Relaxed structures from a DFT study of interstitial Mn in In2O3 (Ia-3)

They can include metastable forms and reference structures, such as a clean host or a free molecule. Learned potentials proposed many of the starting structures, and made any amorphous part.

A periodic cell (In32MnO48, charge +1), relaxed in HSE06 with forces of up to 0.11 eV/Å left:
81
Lattice="0 0 -10.1568 0 10.1568 0 10.1568 0 0" pbc="T T T"
In 0.01 5.09 -10.15
In 10.151 0.009 -10.144
O 3.644 1.353 -9.19
O 6.492 3.745 -9.202
O 1.44 6.416 -9.184
O 8.686 8.776 -9.107
O 9.184 1.437 -8.818
O 0.968 3.67 -8.809
O 6.128 6.549 -8.775
O 4.067 8.749 -8.835
O 6.399 1.011 -8.748
O 3.747 4.123 -8.742
O 8.778 6.127 -8.687
O 1.334 9.202 -8.743
In 5.053 2.544 -7.967
In 0.121 7.623 -7.936
In 2.873 0.021 -7.626
In 7.935 0.118 -7.611
In 7.3 4.958 -7.623
In 2.204 5.055 -7.608
Mn 7.617 7.616 -7.617
In 0.025 2.532 -7.267
In 4.956 7.61 -7.298
O 1.331 0.954 -6.492
O 8.836 4.065 -6.486
O 3.744 6.031 -6.491
O 9.106 8.684 -6.459
O 6.456 9.106 -6.547
O 4.11 1.406 -6.425
O 6.051 3.639 -6.416
O 1.011 6.484 -6.399
O 6.548 6.457 -6.126
O 8.743 1.331 -6.032
O 1.433 3.723 -6.044
O 3.637 8.817 -6.05
In 2.537 2.182 -5.066
In 7.626 2.871 -5.056
In 0.007 5.069 -5.07
In 5.084 5.067 -5.09
In 2.544 7.266 -5.051
In 5.068 10.143 -5.083
In 10.143 10.149 -5.068
In 7.61 7.935 -4.957
O 6.492 1.33 -4.123
O 3.663 3.729 -4.112
O 8.748 6.398 -4.067
O 1.405 8.808 -4.11
O 3.73 0.964 -3.663
O 0.964 1.413 -3.73
O 9.19 3.644 -3.724
O 6.425 4.109 -3.672
O 4.123 6.491 -3.746
O 6.031 8.742 -3.744
O 1.354 6.043 -3.644
O 8.817 9.183 -3.639
In 5.067 2.537 -2.893
In 0.022 7.607 -2.873
In 2.184 0.01 -2.538
In 7.266 0.025 -2.544
In 2.894 5.066 -2.539
In 7.968 5.051 -2.533
In 0.011 2.539 -2.183
In 5.055 7.626 -2.204
O 8.809 0.967 -1.405
O 6.044 1.432 -1.353
O 1.347 4.112 -1.414
O 6.417 6.05 -1.438
O 3.724 9.19 -1.433
O 4.114 3.663 -1.347
O 9.204 6.491 -1.334
O 0.954 8.742 -1.331
O 1.415 1.347 -0.965
O 8.743 3.746 -0.955
O 3.673 6.425 -0.967
O 6.486 8.835 -1.01
In 7.625 7.298 -0.12
In 5.07 0.007 -0.007
In 7.608 2.205 -0.022
In 2.54 2.894 -0.011
In 5.091 5.083 -0.009
In 2.533 7.967 -0.026

A periodic cell (In32MnO48, charge +1, net moment 4 μB), relaxed in HSE06:
81
Lattice="0 0 -10.1568 0 10.1568 0 10.1568 0 0" pbc="T T T"
In 0.024 5.075 -10.142
O 3.643 1.348 -9.198
O 6.472 3.737 -9.224
O 1.457 6.42 -9.188
O 8.661 8.794 -9.113
O 9.187 1.455 -8.814
O 0.978 3.664 -8.808
O 6.124 6.576 -8.792
O 4.069 8.744 -8.831
O 1.341 9.223 -8.762
O 6.402 1.01 -8.742
O 3.748 4.13 -8.745
O 8.795 6.12 -8.662
In 5.034 2.538 -7.971
In 0.191 7.649 -7.949
In 2.874 0.032 -7.629
In 7.947 0.19 -7.584
In 7.287 4.886 -7.65
In 2.203 5.044 -7.605
Mn 7.617 7.616 -7.617
In 0.043 2.538 -7.263
In 4.886 7.584 -7.285
O 6.44 9.113 -6.572
O 1.329 0.946 -6.489
O 8.832 4.066 -6.492
O 3.737 6.01 -6.472
O 4.099 1.412 -6.426
O 6.047 3.621 -6.42
O 1.008 6.489 -6.403
O 9.11 8.657 -6.442
O 6.574 6.439 -6.121
O 8.763 1.339 -6.01
O 1.434 3.728 -6.036
O 3.621 8.813 -6.046
In 5.053 0.001 -5.091
In 2.535 2.186 -5.062
In 0.011 5.066 -5.067
In 5.092 5.053 -5.075
In 0.001 10.142 -5.053
In 7.629 2.873 -5.045
In 2.537 7.261 -5.034
In 7.582 7.947 -4.886
O 6.49 1.329 -4.129
O 3.663 3.729 -4.112
O 8.742 6.401 -4.069
O 1.41 8.807 -4.1
O 3.73 0.963 -3.664
O 0.964 1.414 -3.73
O 9.198 3.644 -3.729
O 6.426 4.097 -3.665
O 4.129 6.488 -3.747
O 6.009 8.761 -3.736
O 1.349 6.036 -3.644
O 8.813 9.187 -3.622
In 5.062 2.534 -2.89
In 0.033 7.605 -2.874
In 2.187 0.014 -2.535
In 7.262 0.043 -2.537
In 7.972 5.033 -2.54
In 2.891 5.062 -2.542
In 0.015 2.543 -2.187
In 5.045 7.628 -2.203
O 6.421 6.045 -1.455
O 8.808 0.979 -1.412
O 1.348 4.113 -1.413
O 3.729 9.197 -1.434
O 6.036 1.432 -1.348
O 4.113 3.662 -1.347
O 9.226 6.472 -1.341
O 0.948 8.745 -1.33
O 1.415 1.347 -0.965
O 3.667 6.426 -0.977
O 6.492 8.832 -1.008
O 8.745 3.748 -0.948
In 7.652 7.286 -0.191
In 5.066 0.01 -0.011
In 10.143 0.024 -0.002
In 7.605 2.203 -0.032
In 2.543 2.89 -0.015
In 5.077 5.091 -0.024
In 2.54 7.971 -0.043

A periodic cell (In32MnO48, charge +5, net moment 2 μB), relaxed in HSE06 with forces of up to 0.17 eV/Å left:
81
Lattice="0 0 -10.1568 0 10.1568 0 10.1568 0 0" pbc="T T T"
O 3.687 1.33 -9.21
O 6.456 3.75 -9.208
O 1.418 6.468 -9.197
O 8.839 8.905 -8.994
O 0.928 3.714 -8.853
O 4.082 8.69 -8.851
O 6.453 1.057 -8.848
O 3.686 4.093 -8.765
O 8.741 5.995 -8.785
O 6.013 6.494 -8.815
O 9.668 1.185 -8.698
O 1.288 9.313 -8.552
In 5.026 2.604 -7.982
In 10.097 7.334 -7.98
Mn 0.144 0.013 -7.596
In 2.221 5.072 -7.628
In 7.189 5.07 -7.627
In 3.145 10.142 -7.632
In 7.632 10.13 -7.642
In 10.087 2.825 -7.284
In 5.024 7.532 -7.271
O 1.314 0.839 -6.682
O 9.671 8.948 -6.552
O 8.73 4.137 -6.458
O 3.685 6.045 -6.488
O 4.079 1.444 -6.407
O 6.011 3.645 -6.436
O 0.925 6.424 -6.404
O 6.455 9.079 -6.406
O 8.887 1.196 -6.29
O 1.414 3.671 -6.059
O 6.455 6.386 -6.042
O 3.686 8.807 -6.045
In 7.554 2.914 -5.078
In 5.037 5.078 -5.069
In 2.517 7.286 -5.059
In 2.594 2.257 -5.038
In 10.153 5.051 -5.015
In 5.046 10.149 -5.026
In 7.421 7.825 -4.889
In 10.048 0.071 -4.767
O 6.546 1.313 -4.185
O 3.646 3.766 -4.103
O 8.714 6.401 -4.095
O 1.377 8.841 -4.059
O 1.004 1.483 -3.782
O 9.152 3.614 -3.763
O 3.74 0.995 -3.664
O 6.394 4.1 -3.663
O 1.33 6.042 -3.661
O 4.08 6.508 -3.748
O 5.968 8.743 -3.674
O 8.72 9.114 -3.653
In 5.052 2.576 -2.909
In 0.008 7.546 -2.878
In 2.873 5.07 -2.547
In 7.917 5.069 -2.545
In 2.262 10.149 -2.547
In 7.192 10.147 -2.545
In 0.006 2.588 -2.211
In 5.053 7.562 -2.186
O 8.726 1.014 -1.43
O 5.971 1.398 -1.425
O 1.329 4.096 -1.434
O 6.399 6.041 -1.428
O 3.738 9.145 -1.434
O 4.082 3.632 -1.349
O 9.153 6.522 -1.331
O 1.005 8.655 -1.31
O 1.379 1.297 -1.033
O 8.715 3.735 -0.999
O 3.649 6.372 -0.994
O 6.534 8.823 -0.918
In 10.059 10.059 -0.302
In 7.423 2.31 -0.206
In 10.153 5.09 -0.08
In 2.596 7.881 -0.06
In 5.044 10.147 -0.075
In 2.521 2.853 -0.04
In 5.04 5.062 -0.026
In 7.561 7.234 -0.01

A periodic cell (In32MnO48, charge +5, net moment 4 μB), relaxed in HSE06 with forces of up to 0.14 eV/Å left:
81
Lattice="0 0 -10.1568 0 10.1568 0 10.1568 0 0" pbc="T T T"
In 5.114 5.124 -10.144
In 5.081 10.145 -10.14
O 6.472 3.732 -9.172
O 1.413 6.44 -9.159
O 8.702 8.713 -9.157
O 3.266 1.34 -9.118
Mn 1.224 1.235 -8.926
O 1.343 9.493 -8.919
O 9.494 1.243 -8.816
O 1.052 3.232 -8.813
O 6.07 6.504 -8.81
O 4.106 8.739 -8.801
O 6.445 1.005 -8.749
O 3.749 4.134 -8.741
O 8.84 5.953 -8.748
In 5.086 2.58 -7.912
In 10.081 7.517 -7.922
In 2.26 5.082 -7.577
In 7.267 5.07 -7.614
In 7.978 10.131 -7.609
In 3.054 10.04 -7.475
In 5.138 7.598 -7.261
In 10.032 2.692 -7.099
O 1.338 1.048 -6.922
O 3.763 6.061 -6.478
O 6.445 9.195 -6.49
O 4.121 1.433 -6.407
O 6.074 3.642 -6.403
O 8.78 4.182 -6.416
O 0.979 6.46 -6.436
O 9.217 8.744 -6.435
O 8.742 1.359 -6.051
O 6.53 6.415 -6.054
O 1.431 3.748 -6.028
O 3.733 8.785 -5.985
In 5.125 0.016 -5.066
In 10.098 0.007 -5.062
In 2.592 2.274 -5.066
In 5.136 5.074 -5.107
In 2.51 7.293 -5.148
In 7.631 7.937 -5.089
In 7.61 2.892 -5.022
In 0.027 5.092 -5.022
O 1.393 8.843 -4.207
O 6.506 1.322 -4.083
O 3.673 3.842 -4.091
O 8.77 6.418 -4.11
O 4.199 6.653 -3.785
O 5.972 8.636 -3.753
O 3.738 1.027 -3.685
O 1.006 1.408 -3.72
O 9.214 3.654 -3.711
O 1.441 6.094 -3.67
O 8.764 9.185 -3.654
O 6.434 4.112 -3.649
In 5.097 2.567 -2.899
In 10.15 7.596 -2.949
In 2.247 10.092 -2.648
In 7.204 10.145 -2.559
In 2.882 5.108 -2.523
In 7.968 5.088 -2.544
In 10.131 2.538 -2.173
In 5.109 7.651 -2.086
O 8.714 0.997 -1.458
O 1.003 8.71 -1.454
O 4.182 3.74 -1.385
O 1.359 4.103 -1.407
O 6.428 6.053 -1.423
O 9.207 6.513 -1.353
O 3.722 9.232 -1.397
O 5.957 1.422 -1.323
O 3.648 6.447 -1.001
O 6.527 8.836 -0.951
O 8.75 3.725 -0.946
O 1.246 1.347 -0.665
In 9.833 9.832 -0.325
In 7.522 2.245 -0.074
In 2.695 3.048 -0.12
In 10.156 5.092 -0.044
In 7.606 7.203 -0.009
In 2.534 7.992 -0.021

A periodic cell (In32MnO48, charge +5, net moment 2 μB), relaxed in DD-RSH-CAM with forces of up to 0.24 eV/Å left:
81
Lattice="0 0 -10.1568 0 10.1568 0 10.1568 0 0" pbc="T T T"
O 3.667 1.348 -9.21
O 6.448 3.757 -9.225
O 1.434 6.442 -9.241
O 6.411 1.098 -8.888
O 0.968 3.78 -8.864
O 9.821 1.285 -8.752
O 3.696 4.106 -8.768
O 8.723 6.056 -8.8
O 5.997 6.47 -8.808
O 4.098 8.73 -8.827
O 8.942 9.071 -8.68
O 1.3 9.254 -8.596
In 5.001 2.612 -7.99
In 0.006 7.328 -8.047
In 7.453 10.132 -7.651
In 2.233 5.084 -7.641
In 7.194 5.053 -7.632
Mn 0.031 10.122 -7.603
In 3.045 10.152 -7.624
In 0.05 2.761 -7.321
In 5.002 7.533 -7.27
O 1.284 0.866 -6.623
O 8.739 3.988 -6.501
O 3.672 6.054 -6.485
O 8.931 0.833 -6.427
O 4.091 1.422 -6.426
O 5.993 3.662 -6.444
O 0.921 6.434 -6.423
O 6.409 9.035 -6.369
O 9.869 8.694 -6.341
O 1.423 3.711 -6.064
O 6.449 6.368 -6.038
O 3.669 8.806 -6.04
In 2.579 2.236 -5.081
In 5.003 5.074 -5.078
In 2.516 7.289 -5.056
In 7.494 2.973 -5.048
In 10.149 5.045 -5.04
In 5.031 10.145 -5.024
In 7.404 7.808 -4.86
In 10.132 0.046 -4.752
O 6.567 1.312 -4.209
O 3.628 3.75 -4.114
O 8.712 6.391 -4.093
O 1.415 8.829 -4.005
O 1.001 1.504 -3.783
O 9.129 3.632 -3.778
O 3.741 0.999 -3.678
O 6.361 4.11 -3.652
O 1.312 6.053 -3.679
O 4.067 6.501 -3.747
O 8.735 9.117 -3.665
O 5.976 8.755 -3.639
In 5.02 2.576 -2.908
In 0.002 7.561 -2.86
In 2.857 5.082 -2.558
In 7.912 5.071 -2.558
In 2.279 0.008 -2.541
In 7.228 10.149 -2.536
In 0.008 2.604 -2.235
In 5.018 7.572 -2.186
O 1.317 4.111 -1.456
O 6.362 6.03 -1.457
O 8.752 1.021 -1.406
O 5.979 1.393 -1.448
O 4.066 3.657 -1.359
O 3.738 9.155 -1.42
O 9.13 6.514 -1.336
O 0.976 8.7 -1.293
O 1.441 1.357 -1.094
O 8.712 3.749 -1.023
O 3.631 6.408 -0.994
O 6.564 8.828 -0.871
In 0.022 0.029 -0.249
In 7.427 2.324 -0.224
In 5.026 0.006 -0.072
In 10.156 5.087 -0.099
In 7.493 7.154 -0.055
In 2.519 2.882 -0.039
In 5.007 5.071 -0.027
In 2.578 7.932 -0.028

A periodic cell (In32MnO48, charge +4, net moment 3 μB), relaxed in DD-RSH-CAM with forces of up to 0.21 eV/Å left:
81
Lattice="0 0 -10.1568 0 10.1568 0 10.1568 0 0" pbc="T T T"
O 6.457 3.728 -9.181
O 1.387 6.453 -9.159
O 8.711 8.701 -9.175
O 3.204 1.367 -9.104
Mn 1.237 1.239 -8.926
O 1.357 9.525 -8.941
O 6.439 1.002 -8.777
O 9.506 1.231 -8.8
O 1.041 3.267 -8.802
O 8.815 5.948 -8.759
O 6.064 6.494 -8.811
O 4.11 8.754 -8.814
O 3.74 4.136 -8.747
In 5.088 2.596 -7.914
In 10.057 7.486 -7.917
In 2.242 5.077 -7.571
In 7.244 5.078 -7.606
In 7.984 10.126 -7.619
In 3.077 10.043 -7.486
In 5.128 7.588 -7.263
In 10.038 2.677 -7.087
O 1.358 1.05 -6.921
O 3.751 6.052 -6.492
O 6.449 9.192 -6.514
O 4.141 1.415 -6.428
O 6.056 3.674 -6.408
O 8.767 4.166 -6.425
O 0.979 6.449 -6.435
O 9.206 8.74 -6.448
O 6.506 6.426 -6.053
O 8.749 1.351 -6.05
O 1.413 3.733 -6.021
O 3.735 8.767 -6
In 5.137 -0.001 -5.069
In 2.593 2.245 -5.08
In 5.101 5.1 -5.061
In 2.554 7.241 -5.089
In 7.61 7.949 -5.081
In 10.102 10.137 -5.064
In 7.589 2.901 -5.032
In 0.001 5.094 -5.026
O 1.405 8.813 -4.215
O 6.494 1.352 -4.099
O 3.674 3.751 -4.107
O 8.73 6.418 -4.112
O 3.73 0.978 -3.713
O 1.005 1.384 -3.714
O 9.193 3.649 -3.715
O 6.426 4.108 -3.654
O 1.354 6.063 -3.67
O 4.11 6.506 -3.739
O 6.051 8.728 -3.745
O 8.804 9.177 -3.664
In 10.14 7.576 -2.954
In 5.078 2.553 -2.918
In 2.248 10.055 -2.677
In 2.902 5.128 -2.576
In 7.952 5.081 -2.554
In 7.211 10.138 -2.589
In 10.124 2.542 -2.181
In 5.086 7.604 -2.216
O 8.702 0.986 -1.454
O 0.99 8.712 -1.462
O 4.166 3.732 -1.394
O 1.352 4.11 -1.417
O 6.421 6.046 -1.433
O 9.183 6.496 -1.359
O 3.719 9.203 -1.423
O 5.952 1.399 -1.347
O 8.741 3.713 -0.958
O 3.653 6.446 -0.972
O 6.508 8.796 -0.988
O 1.218 1.366 -0.643
In 9.844 9.844 -0.319
In 7.493 2.242 -0.101
In 2.672 3.083 -0.121
In 10.14 5.092 -0.056
In 5.098 5.133 -0.006
In 7.582 7.204 -0.025
In 2.545 7.981 -0.041
In 5.113 10.088 -0.029

A periodic cell (In32MnO48, charge +3, net moment 4 μB), relaxed in DD-RSH-CAM with forces of up to 0.14 eV/Å left:
81
Lattice="0 0 -10.1568 0 10.1568 0 10.1568 0 0" pbc="T T T"
O 6.484 3.733 -9.179
O 1.418 6.413 -9.183
O 8.665 8.747 -9.188
O 3.16 1.336 -9.103
Mn 1.257 1.195 -8.947
O 6.434 1.011 -8.782
O 9.529 1.25 -8.816
O 0.992 3.553 -8.792
O 6.06 6.485 -8.812
O 4.154 8.763 -8.797
O 1.346 9.237 -8.818
O 3.765 4.099 -8.75
O 8.823 6.021 -8.743
In 10.156 7.587 -7.961
In 5.101 2.592 -7.907
In 2.208 5.071 -7.602
In 7.269 5.097 -7.609
In 7.981 10.141 -7.618
In 3.035 10 -7.474
In 5.129 7.579 -7.258
In 10.058 2.689 -7.126
O 1.362 1.019 -6.764
O 3.744 6.034 -6.506
O 9.207 8.759 -6.457
O 6.451 9.194 -6.509
O 4.15 1.39 -6.445
O 6.065 3.679 -6.41
O 8.773 4.17 -6.434
O 0.98 6.477 -6.438
O 8.74 1.375 -6.078
O 1.404 3.735 -6.012
O 6.507 6.429 -6.05
O 3.739 8.749 -5.989
In 2.568 2.214 -5.1
In 5.093 5.091 -5.071
In 2.546 7.236 -5.089
In 7.625 7.96 -5.091
In 5.128 10.152 -5.068
In 10.141 10.152 -5.1
In 7.597 2.905 -5.039
In 0.002 5.105 -5.044
O 1.414 8.817 -4.187
O 6.489 1.353 -4.103
O 3.667 3.734 -4.122
O 8.734 6.425 -4.116
O 3.72 0.969 -3.706
O 0.991 1.391 -3.725
O 9.19 3.657 -3.717
O 6.425 4.105 -3.654
O 1.352 6.063 -3.674
O 4.108 6.493 -3.739
O 6.046 8.725 -3.747
O 8.809 9.192 -3.683
In 10.142 7.585 -2.954
In 5.063 2.548 -2.924
In 2.899 5.115 -2.58
In 7.963 5.083 -2.55
In 2.216 10.102 -2.619
In 7.21 10.132 -2.597
In 10.14 2.543 -2.186
In 5.08 7.6 -2.212
O 8.685 0.983 -1.455
O 5.946 1.396 -1.35
O 4.152 3.718 -1.387
O 1.355 4.119 -1.439
O 6.424 6.038 -1.429
O 9.189 6.489 -1.356
O 0.969 8.711 -1.448
O 3.705 9.199 -1.404
O 8.744 3.709 -0.963
O 3.663 6.443 -0.973
O 6.501 8.788 -0.999
O 1.243 1.351 -0.758
In 9.834 9.85 -0.317
In 7.498 2.241 -0.105
In 2.632 3.093 -0.107
In 5.101 5.117 -0.006
In 10.145 5.078 -0.006
In 7.591 7.202 -0.02
In 2.54 7.965 -0.007
In 5.113 10.082 -0.029

A periodic cell (In32MnO48, charge +2, net moment 5 μB), relaxed in DD-RSH-CAM with forces of up to 0.17 eV/Å left:
81
Lattice="0 0 -10.1568 0 10.1568 0 10.1568 0 0" pbc="T T T"
O 3.511 1.354 -9.172
O 6.487 3.728 -9.189
O 1.407 6.416 -9.18
O 8.683 8.746 -9.183
Mn 1.264 1.225 -8.942
O 6.412 0.984 -8.754
O 9.267 1.353 -8.837
O 0.99 3.531 -8.814
O 3.742 4.122 -8.774
O 6.056 6.487 -8.816
O 4.111 8.726 -8.788
O 1.329 9.263 -8.802
O 8.815 6.014 -8.749
In 5.065 2.547 -7.958
In 10.142 7.591 -7.958
In 7.956 -0.001 -7.62
In 2.203 5.066 -7.615
In 7.25 5.079 -7.623
In 3.025 10.017 -7.482
In 5.114 7.579 -7.26
In 10.029 2.662 -7.147
O 1.357 0.984 -6.629
O 3.732 6.035 -6.507
O 6.433 9.184 -6.501
O 4.123 1.386 -6.422
O 6.037 3.655 -6.432
O 8.761 4.163 -6.445
O 0.974 6.486 -6.435
O 9.191 8.755 -6.448
O 8.726 1.369 -6.054
O 6.501 6.418 -6.053
O 1.39 3.737 -6.045
O 3.727 8.753 -5.987
In 2.547 2.203 -5.095
In 7.584 2.9 -5.053
In 5.08 5.078 -5.084
In 10.152 5.1 -5.058
In 2.539 7.245 -5.08
In 7.62 7.96 -5.087
In 5.111 10.151 -5.056
In 10.153 10.153 -5.098
O 6.49 1.347 -4.106
O 3.657 3.732 -4.128
O 8.729 6.423 -4.114
O 1.416 8.816 -4.146
O 3.728 0.973 -3.675
O 0.982 1.407 -3.747
O 9.186 3.66 -3.732
O 6.42 4.108 -3.665
O 1.347 6.055 -3.677
O 4.11 6.498 -3.743
O 6.051 8.727 -3.737
O 8.81 9.189 -3.668
In 5.081 2.539 -2.915
In 10.142 7.589 -2.945
In 2.902 5.114 -2.584
In 2.203 10.144 -2.568
In 7.217 10.142 -2.573
In 7.961 5.075 -2.547
In 0 2.543 -2.208
In 5.075 7.618 -2.201
O 8.746 0.979 -1.477
O 4.171 3.726 -1.407
O 1.37 4.116 -1.442
O 6.425 6.05 -1.436
O 9.189 6.493 -1.353
O 0.973 8.69 -1.412
O 3.713 9.19 -1.403
O 6.012 1.414 -1.345
O 8.756 3.714 -0.974
O 3.66 6.433 -0.976
O 6.492 8.811 -0.971
O 1.359 1.333 -0.903
In 9.865 9.874 -0.287
In 2.668 3.036 -0.141
In 7.591 2.204 -0.02
In 5.106 5.109 -0.012
In 10.153 5.065 -0.01
In 7.588 7.217 -0.021
In 2.54 7.957 -0.004
In 5.061 10.154 -0.006

A periodic cell (In32MnO48, charge +1, net moment 4 μB), relaxed in DD-RSH-CAM:
81
Lattice="0 0 -10.1568 0 10.1568 0 10.1568 0 0" pbc="T T T"
In 2.551 7.963 -10.152
O 3.527 1.358 -9.165
O 6.495 3.737 -9.184
O 1.416 6.421 -9.172
O 8.689 8.753 -9.174
Mn 1.246 1.234 -8.931
O 9.271 1.363 -8.826
O 0.998 3.534 -8.806
O 3.75 4.131 -8.767
O 6.066 6.494 -8.808
O 4.124 8.732 -8.782
O 1.338 9.268 -8.797
O 6.42 0.991 -8.746
O 8.823 6.022 -8.74
In 5.074 2.555 -7.952
In 10.152 7.599 -7.95
In 7.964 0.01 -7.611
In 2.21 5.074 -7.607
In 7.258 5.086 -7.616
In 3.033 10.027 -7.479
In 5.121 7.586 -7.255
In 10.031 2.677 -7.133
O 1.36 0.995 -6.627
O 3.739 6.043 -6.498
O 6.44 9.193 -6.493
O 4.133 1.395 -6.414
O 6.044 3.664 -6.424
O 8.765 4.175 -6.432
O 0.98 6.493 -6.425
O 9.195 8.761 -6.441
O 8.733 1.378 -6.04
O 1.397 3.748 -6.033
O 6.506 6.426 -6.046
O 3.734 8.762 -5.983
In 0.006 0.002 -5.092
In 2.555 2.209 -5.089
In 5.086 5.084 -5.077
In 2.546 7.256 -5.075
In 7.626 7.967 -5.08
In 5.117 0.002 -5.049
In 7.588 2.907 -5.043
In 0.003 5.111 -5.048
O 6.495 1.354 -4.097
O 3.665 3.738 -4.12
O 8.735 6.431 -4.106
O 1.424 8.822 -4.139
O 3.738 0.979 -3.668
O 0.991 1.416 -3.742
O 9.193 3.669 -3.724
O 6.428 4.116 -3.658
O 1.355 6.065 -3.669
O 4.117 6.504 -3.736
O 6.058 8.734 -3.731
O 8.817 9.197 -3.662
In 5.088 2.546 -2.906
In 10.15 7.597 -2.937
In 2.909 5.121 -2.576
In 7.225 10.149 -2.565
In 2.212 10.152 -2.562
In 7.968 5.082 -2.538
In 0.01 2.551 -2.2
In 5.082 7.626 -2.195
O 8.753 0.988 -1.473
O 4.179 3.733 -1.399
O 1.379 4.125 -1.431
O 6.432 6.057 -1.429
O 0.986 8.69 -1.407
O 3.722 9.195 -1.4
O 6.021 1.422 -1.34
O 9.197 6.5 -1.346
O 8.762 3.722 -0.968
O 3.67 6.44 -0.969
O 6.5 8.817 -0.965
O 1.366 1.339 -0.896
In 9.868 9.871 -0.291
In 2.679 3.037 -0.134
In 5.07 0.005 -0.003
In 7.6 2.213 -0.011
In 0.003 5.071 -0.001
In 5.114 5.116 -0.004
In 7.597 7.225 -0.014

A periodic cell (In32MnO48, charge +1), relaxed in DD-RSH-CAM with forces of up to 0.14 eV/Å left:
81
Lattice="0 0 -10.1568 0 10.1568 0 10.1568 0 0" pbc="T T T"
In 0.009 5.087 -10.152
In 10.152 0.009 -10.147
O 3.653 1.355 -9.189
O 6.486 3.738 -9.199
O 1.432 6.421 -9.185
O 8.697 8.773 -9.118
O 6.409 1.009 -8.752
O 9.185 1.43 -8.812
O 0.969 3.677 -8.804
O 6.118 6.539 -8.772
O 4.069 8.753 -8.825
O 3.741 4.116 -8.747
O 8.775 6.117 -8.697
O 1.34 9.199 -8.748
In 5.055 2.54 -7.968
In 0.117 7.622 -7.946
In 2.875 0.021 -7.624
In 7.945 0.114 -7.612
In 7.289 4.962 -7.622
In 2.203 5.055 -7.61
Mn 7.617 7.616 -7.617
In 0.023 2.535 -7.265
In 4.96 7.611 -7.288
O 1.336 0.959 -6.486
O 8.826 4.067 -6.482
O 3.737 6.034 -6.486
O 9.116 8.694 -6.462
O 6.46 9.116 -6.537
O 4.108 1.399 -6.429
O 6.049 3.646 -6.422
O 1.009 6.48 -6.409
O 6.537 6.46 -6.116
O 8.748 1.338 -6.035
O 1.425 3.721 -6.045
O 3.646 8.812 -6.049
In 2.539 2.184 -5.069
In 7.624 2.873 -5.056
In 0.006 5.071 -5.072
In 5.082 5.067 -5.088
In 2.541 7.264 -5.055
In 5.069 10.146 -5.082
In 10.146 10.151 -5.068
In 7.61 7.944 -4.96
O 6.487 1.336 -4.116
O 3.669 3.726 -4.108
O 8.752 6.408 -4.069
O 1.399 8.803 -4.108
O 3.726 0.968 -3.669
O 0.969 1.407 -3.726
O 9.188 3.652 -3.722
O 6.429 4.107 -3.677
O 1.355 6.045 -3.652
O 4.117 6.486 -3.741
O 6.034 8.748 -3.737
O 8.811 9.184 -3.647
In 5.069 2.538 -2.892
In 0.021 7.609 -2.874
In 2.185 0.008 -2.538
In 7.265 0.022 -2.54
In 2.893 5.068 -2.539
In 7.969 5.054 -2.537
In 0.009 2.538 -2.185
In 5.057 7.624 -2.202
O 8.805 0.969 -1.4
O 6.045 1.424 -1.355
O 4.109 3.669 -1.351
O 1.351 4.108 -1.408
O 6.423 6.048 -1.43
O 3.722 9.188 -1.424
O 9.2 6.485 -1.34
O 0.961 8.747 -1.336
O 1.409 1.351 -0.969
O 8.747 3.74 -0.961
O 3.678 6.429 -0.969
O 6.482 8.825 -1.008
In 7.624 7.289 -0.117
In 5.072 0.006 -0.005
In 7.61 2.202 -0.021
In 2.539 2.892 -0.008
In 5.088 5.082 -0.008
In 2.537 7.969 -0.022

A periodic cell (In32MnO48, charge +1, net moment 4 μB), relaxed in DD-RSH-CAM with forces of up to 0.11 eV/Å left:
81
Lattice="0 0 -10.1568 0 10.1568 0 10.1568 0 0" pbc="T T T"
In 0.025 5.074 -10.145
O 3.651 1.351 -9.197
O 6.466 3.733 -9.219
O 1.45 6.425 -9.188
O 8.665 8.786 -9.112
O 9.188 1.448 -8.809
O 0.98 3.673 -8.804
O 3.744 4.126 -8.751
O 6.124 6.571 -8.784
O 4.065 8.748 -8.823
O 1.345 9.218 -8.767
O 6.41 1.014 -8.747
O 8.786 6.121 -8.666
In 5.033 2.535 -7.973
In 0.193 7.647 -7.954
In 2.875 0.032 -7.629
In 7.953 0.192 -7.586
In 7.281 4.884 -7.648
In 2.203 5.044 -7.605
Mn 7.617 7.616 -7.617
In 0.044 2.541 -7.261
In 4.885 7.586 -7.28
O 6.448 9.112 -6.568
O 1.334 0.95 -6.483
O 8.824 4.062 -6.487
O 3.733 6.015 -6.467
O 4.097 1.404 -6.43
O 6.046 3.628 -6.425
O 1.012 6.484 -6.41
O 9.11 8.662 -6.45
O 6.57 6.447 -6.122
O 8.768 1.343 -6.015
O 1.427 3.725 -6.037
O 3.628 8.808 -6.046
In 5.053 0.002 -5.089
In 2.535 2.186 -5.062
In 0.009 5.068 -5.069
In 5.089 5.052 -5.075
In 0.002 10.144 -5.052
In 7.629 2.873 -5.044
In 2.535 7.26 -5.033
In 7.585 7.952 -4.884
O 6.484 1.333 -4.125
O 3.669 3.724 -4.11
O 8.747 6.409 -4.065
O 1.403 8.803 -4.098
O 3.725 0.966 -3.67
O 0.967 1.408 -3.725
O 9.197 3.652 -3.726
O 6.43 4.096 -3.673
O 1.352 6.038 -3.651
O 4.126 6.482 -3.743
O 6.014 8.766 -3.732
O 8.809 9.188 -3.629
In 5.062 2.534 -2.89
In 0.033 7.605 -2.875
In 2.187 0.014 -2.534
In 7.261 0.043 -2.535
In 7.973 5.033 -2.542
In 2.891 5.062 -2.543
In 0.015 2.543 -2.187
In 5.044 7.628 -2.203
O 8.804 0.981 -1.404
O 6.037 1.425 -1.351
O 4.11 3.668 -1.352
O 1.353 4.11 -1.407
O 6.426 6.045 -1.448
O 3.726 9.195 -1.426
O 9.22 6.466 -1.345
O 0.952 8.751 -1.334
O 1.408 1.352 -0.967
O 8.751 3.743 -0.952
O 3.675 6.43 -0.979
O 6.487 8.824 -1.012
In 7.65 7.281 -0.193
In 5.069 0.008 -0.008
In 10.145 0.024 -0.003
In 7.605 2.203 -0.033
In 2.543 2.89 -0.015
In 5.075 5.088 -0.025
In 2.542 7.973 -0.044
